First-principles data

When tetragonal Nb₂HfN₃ in No. 139 (under biaxial strain of +1.5% in the (110) plane) is calculated with r²SCAN, the DOS near E_F (about ±0.2 eV) is 0.309 states/eV per atom, the strain energy per atom is 10.10 meV atom⁻¹ and the mean in-plane stress σ_∥ (positive = tensile) is 9.276 GPa.
We ran GFN1-xTB (tight binding) on CoNiSi4 in R-3m (+3% uniaxial strain along [0001], other dimensions held) and found that its strain energy per atom is 6.888 meV atom⁻¹ and its uniaxial stress (tension positive) is 4.601 GPa.
We ran SevenNet-l3i5 (machine-learned potential) on PbSnO2Se in P4/mmm (remark: without LO-TO splitting) and found that its top zone-centre optical mode is 496 cm⁻¹.
When LiNbNCl in P-6m2 (at 9 GPa) is calculated with GGA-PBEsol, the a-axis lattice constant is 2.978 Å, the c-axis lattice parameter is 12.32 Å, the ρ_calc is 5.239 g cm⁻³, the mean distance to the closest neighbouring atom is 2.258 Å, the shortest Nb–neighbor distance in the first coordination shell is 2.139 Å and the d_max from Nb to its first coordination shell is 2.534 Å.
We ran r²SCAN on W2MoO9 in P-3m1 (+3% uniaxial strain along [0001], other dimensions held) and found that its uniaxial stress (tension positive) is 9.843 GPa.
When MoPd3Si4 in Pm (at 8 GPa) is calculated with GGA-PBE, the computed bandgap energy is 0.00 eV.
When WSi2 (I4/mmm) is measured, the Poisson's ratio is 0.15 (single crystal, ultrasonic pulse echo at room temperature) and the Debye temperature is 625 K (single crystal, from elastic constants, from pulse-echo elastic constants at room temperature). We ran GGA-PBEsol on hexagonal WSi₂ in No. 180 and found that its elastic constant C44 is 145.5 GPa, its Hill-averaged Poisson ratio is 0.226, its polycrystalline longitudinal sound velocity is 6.686 km/s, its shear sound speed (polycrystalline) is 3.978 km/s and its θ_D^el is 553.1 K.
We ran GGA-PBE on trigonal Nb₂HfCN₂ in No. 164 and found that its average volume per atom is 11.3 Å^3/atom.
We ran WC on orthorhombic PdPtFe₂ in No. 63 and found that its net magnetization is 1.66 μB/atom.
When tetragonal Ni₃Pt₃Fe₂ in No. 99 (under biaxial strain of +1% in the (001) plane) is calculated with GGA-PBEsol, the a-axis lattice constant is 3.785 Å, the c-axis lattice parameter is 7.067 Å, the ρ_calc is 14.32 g cm⁻³, the mean distance to the closest neighbouring atom is 2.516 Å, the shortest Pt–neighbor distance in the first coordination shell is 2.544 Å and the d_max from Pt to its first coordination shell is 2.749 Å.
When trigonal Mg₃SeTe₂ in No. 156 (under biaxial strain of +0.5% in the (0001) plane) is calculated with GGA-PBE, the computed bandgap energy is 1.93 eV.
When monoclinic Al₆Se₇ in No. 11 (under biaxial strain of +2% in the (100) plane) is calculated with GGA-PBE, the d_max from Se to its first coordination shell is 2.780 Å and the out-of-plane strain ε_⊥ for the (100) orientation is -1.181 %.